GGA-PBEsol predicts that Cu4BeZnGe2Se6Te2 (space group Pm) has an average volume per atom of 22 Å3/atom.

In experiments on unstrained IrSi (Pnma), the volume is 13.99 Å³/atom (diffraction). r²SCAN predicts that orthorhombic iridium monosilicide (+3% uniaxial strain along [010]) has an average volume per atom of 14 Å3/atom.

Experimentally, C24H12Cl4N4O2S8 (P-1) at ambient pressure has a volume of 13.26 Å³/atom (293 K, diffraction). rVV10 predicts that C₂₄H₁₂Cl₄N₄O₂S₈ (space group P1̄) (at 2 GPa) has an average volume per atom of 12 Å3/atom.

r²SCAN+rVV10 gives L12 CrPd3 (space group Pm-3m) (+0.8% biaxial strain in the (001) plane) an average volume per atom of 15 Å3/atom.

r²SCAN gives Mo₂Ni (space group I4/mcm) (-1.6% biaxial strain in the (001) plane) an average volume per atom of 14 Å3/atom.

GGA-PBEsol gives La2Ni4GeSb3 (space group P-4m2) an average volume per atom of 19 Å3/atom.

HSE06 gives BaNb₅O₈ (space group P4/m) an average volume per atom of 13 Å3/atom.

r²SCAN predicts that AgPdPtZn (space group I4/mmm) has an average volume per atom of 15 Å3/atom.

MACE-MPA-0 (machine-learned potential) gives O₄Sr₂W (space group I4/mmm) (+1% biaxial strain in the (100) plane) an average volume per atom of 15 Å3/atom.

r²SCAN predicts that AlB₂O₆Sr (space group R3̄) has an average volume per atom of 11 Å3/atom.

GGA-PBEsol predicts that CrAs₂ (chromium diarsenide) (space group Pnn2) (at 7.5 GPa) has an average volume per atom of 16 Å3/atom.

GGA-PBEsol predicts that AgTi₄ (space group R3̄m) has an average volume per atom of 17 Å3/atom.

r²SCAN gives CuMn2GeO6 (space group R3) an average volume per atom of 10 Å3/atom.

SevenNet-0 (machine-learned potential) gives ZrRuCo4 (space group F-43m) an average volume per atom of 13 Å3/atom.

r²SCAN predicts that TiMo6Cr (space group Cmmm) has an average volume per atom of 15 Å3/atom.

SevenNet-0 (machine-learned potential) gives CoIn₃Ni₂ (space group P4/mmm) an average volume per atom of 15 Å3/atom.

LDA predicts that CH₄ (methane) (space group I4̄3m) (at 1 GPa) (remark: doubtful: the pseudopotential, basis or grid may have caused an error) has an average volume per atom of 7 Å3/atom.

r²SCAN predicts that ordered Mg₀.₂₅Hg₀.₇₅S₀.₅Se₀.₅ (space group Fmm2) has an average volume per atom of 27 Å3/atom.

SevenNet-0 (machine-learned potential) gives CsCl-type CaHg an average volume per atom of 28 Å3/atom.

MS-PBEl predicts that AuRuTi₄ (space group P4/mmm) has an average volume per atom of 16 Å3/atom.

r²SCAN predicts that SiSeO (space group P31) has an average volume per atom of 19 Å3/atom.

PET-MAD-S 1.6 (machine-learned potential) predicts that F₆LaNaRb₂ (space group I4/m) has an average volume per atom of 19 Å3/atom.

GGA-PBEsol gives Be₂HgSe₃ (space group Cc) an average volume per atom of 20 Å3/atom.

PET-OMAD-S (machine-learned potential) gives RuB (space group P-6m2) (-1.6% uniaxial strain along [11-20]) an average volume per atom of 10 Å3/atom.

MACE-MPA-0 (machine-learned potential) predicts that In₃Ru (space group P4₂/mnm) has an average volume per atom of 23 Å3/atom.

r²SCAN gives Hf₂NiSbTi₄ (space group Pm) (-0.8% biaxial strain in the (100) plane) an average volume per atom of 17 Å3/atom.

GGA-PBEsol gives IrSiZr (space group Pnma) an average volume per atom of 16 Å3/atom.

GGA-PBEsol predicts that IrIn6O12 (space group R-3) has an average volume per atom of 12 Å3/atom.

r²SCAN gives PdSnTeSe3 (space group P21) (-2% uniaxial strain along [010]) an average volume per atom of 27 Å3/atom.

PET-OMat-S (machine-learned potential) predicts that ordered Hf₀.₅Ti₀.₅MoSi₂ (space group Pmm2) (at 6 GPa) has an average volume per atom of 15 Å3/atom.

PBEsol+D3(BJ) predicts that Cl₂FSn (space group I4/mmm) (at 4 GPa) has an average volume per atom of 27 Å3/atom.

PET-MAD-S 1.6 (machine-learned potential) predicts that LaMg₂Rh (space group Cmcm) has an average volume per atom of 23 Å3/atom.